DFT results

A neutral S vacancy (site 6 of 8) in a sheet of SnTiNb2S8 (36-atom cell) was studied in r2SCAN, where its D(E) averaged from about 0.4 eV below to about 0.4 eV above EF equals 0.296 states/eV per atom. The (100) facet of Zr₂BN in Cmcm (8.3 Å thick film) was studied in MACE-MPA-0 (machine-learned potential), where its γ_surf equals 2.54 J/m². Ti_{Sc} in ScIrSn in P4/nmm (substitution level 1/8) was studied in OFR2 (remark: doubtful: the average over energy may be far from the value at the Fermi level itself, and can even change the other way), where its D(E) averaged from about 0.4 eV below to about 0.4 eV above EF equals 0.473 states/eV per atom. The (100) surface of V7W2Mo2 in C2/m (10.8 Å film) was studied in HSE03, where its WF equals 3.43 eV. Neutral v_{Se} (site 1 of 4) in HfZr₂TaSe₈ in C2/m (24-atom simulation cell, with respect to the elemental phases) was studied in MACE-MPA-0 (machine-learned potential) (remark: doubtful: it includes the strain energy of another functional's geometry), where its energy of formation equals 3.21 eV. Within rVV10, the (101) facet of NbIr in P4/mmm (6.9 Å thick film) (remark: doubtful: the cells may differ in a second way, such as a distortion that only some of them made, so their differences needn't come from the stated change) is found to have a WF of 4.69 eV. Within HSE06, Pb_{V} (7-fold site) in V₅Se₄ in I4/m (substitution level 1/15) (remark: doubtful: it includes the strain energy of another functional's geometry) is found to have a ΔE_sub of 3.32 eV. LaGaGe in P3m1 was studied in r2SCAN, where its lattice constant a equals 4.225 angstrom and its lattice parameter c equals 4.604 angstrom. P_{Se} in Mo₂SeTe₃ in P2/m (substitution level 1/4) was studied in r2SCAN+rVV10, where its lattice constant a equals 6.033 angstrom, its b equals 3.497 angstrom, its lattice parameter c equals 13.79 angstrom, its average distance from the impurity site to the 3 nearest atoms equals 2.395 angstrom and its relative change in volume per atom equals -1.399 %. BiSb₁₁Te₁₂ in Pm (near configuration) was studied in rVV10, where its calculated ε(lowest unoccupied) − ε(highest occupied) equals 0.000 eV. Within OFR2, W_{Mo} in MoNi₅ in F4̄3m (substitution level 1/4) is found to have a D(E) averaged from about 0.4 eV below to about 0.4 eV above EF of 0.963 states/eV per atom. Within LDA, the (10-10) surface of NaN3 in R-3m (7.4 Å film) is found to have an ionization potential (IP) of 4.33 eV. Mn₂CoBi₃S₆ in C2/m was studied in r2SCAN (remark: doubtful), where its polycrystalline transverse sound velocity equals 1.681 km/s and its Debye temperature (elastic) equals 203.4 K. Within r2SCAN, Li3TaO4 in Pmn21 is found to have an atomic volume of 11.1 Å^3/atom. When Li3TaO4 (C2/c) is measured, the volume is 9.43 Å³/atom (293 K, diffraction). Within HSE06, Zr₆In₂N in Fm3̄m is found to have a D(E) averaged from about 0.2 eV below to about 0.2 eV above EF of 0.971 states/eV per atom. The (001) facet of Cs₃H₂F in Immm (13.0 Å thick film) was studied in PBEsol, where its γ_surf equals 0.22 J/m². The (100) facet of Ag₈Sb in I4/mmm (8.7 Å thick film) was studied in r2SCAN+SOC (remark: doubtful), where its WF equals 4.25 eV. The (101) facet of SrNi₂Ga₂ in I4/mmm (11.5 Å thick film) was studied in SevenNet-0 (machine-learned potential), where its γ_surf equals 0.82 J/m². Within PBEsol, the (100) surface of Sc3Ir2Cu in Cmmm (6.8 Å film) is found to have a γ_surf of 1.69 J/m². Within optB88-vdW, Mo₄S₆TeSe in P1 is found to have a harmonic mean of the directional hole effective masses of 0.955 m_0. Mn_{Si} in modified spinel dimagnesium silicate (substitution level 1/8) was studied in HSE06, where its lattice constant a equals 5.709 angstrom, its b equals 11.54 angstrom, its lattice parameter c equals 8.249 angstrom, its average distance from the impurity site to the 4 nearest atoms equals 1.778 angstrom and its relative change in volume per atom equals 1.025 %. Within r2SCAN, Na_{In} in Bi2Te3-type indium sesquitelluride (substitution level 1/14) (remark: doubtful: it includes the strain energy of another functional's geometry) is found to have a ΔE_sub of 0.03 eV. Within PET-OMat-S (machine-learned potential), ScAg₃Zn₈ in P3m1 is found to have an enthalpy of formation of -0.14 eV atom⁻¹. Within r2SCAN, neutral v_{Si} (site 4 of 5) in SiSn in Imm2 (30 atoms/cell) is found to have an average outward relaxation of the first-neighbor shell around the defect of -0.356 angstrom and a largest host-atom relaxation distance of 0.518 angstrom.